Calculated properties

Ni3CdO4 [Pm-3m, #221] by PBE (remark: doubtful: it includes the strain energy of another functional's geometry) -> energy of formation -0.5 eV/atom
Ni5B [I4/mmm], on the lattice of Pd5B by PBE -> net moment 0.3 μB/atom
AlGa5N2P4 [Cm, #8] by PBEsol -> energy of formation -0.3 eV/atom
GaIn3Te2Se2 [P3m1, #156], +2.4% biaxial strain parallel to (0001) by HSE06@PBE (remark: doubtful: a single step from semilocal orbitals may not be sound here) -> theoretical band gap 0.3 eV
PbTi2Sr3O9 [P4/mmm, #123] by PBE -> energy of formation -2.6 eV/atom
CoSi2 [Cmce] by AM05 -> energy of formation -0.6 eV/atom; vs measured: CoSi2 (Fm-3m): formation enthalpy -24.6 kcal/mol (298 K)
VCaBaO4 [I4mm, #107], +1.5% biaxial strain parallel to (100) by PBEsol -> lattice constant c 12.89 Å, density 5.156 g/cm³, mean distance to the nearest neighbour 2.097 Å, shortest distance from Ca to its first shell of neighbours 2.489 Å, longest distance from Ca to its first shell of neighbours 2.757 Å, strain normal to the (100) plane -0.880 %
NaAu2 [Fd-3m, #227] by PBEsol -> volume 20 Å³/atom; vs measured: volume 20.16 Å³/atom (diffraction)
Sm [P63/mmc] by r2SCAN (remark: without LO-TO splitting) -> top optical phonon 72 cm-1
GaInO3 [R-3, #148], +3.6% biaxial strain parallel to (0001) by PBE -> volume 12 Å³/atom; vs measured: unstrained GaInO3 (P63/mmc): volume 11.42 Å³/atom (diffraction)
B2 AgMg, +1.5% biaxial strain parallel to (111) by PBEsol -> lattice constant a 3.310 Å, density 6.052 g/cm³, mean distance to the nearest neighbour 2.828 Å, shortest distance from Mg to its first shell of neighbours 2.828 Å, longest distance from Mg to its first shell of neighbours 2.879 Å, strain normal to the (111) plane -0.518 %; vs measured: unstrained AgMg (beta', Pm-3m): density 6.013 g/cm³ (single crystal, 350 K); unstrained AgMg (B2, Pm-3m): a = 3.32 Å
nitratine (sodium nitrate) [R-3c, #167], sheared by +0.75% between the [0001] and [11-20] axes by LDA -> energy relative to the unstrained cell 0.041 meV/atom, shear stress 0.155 GPa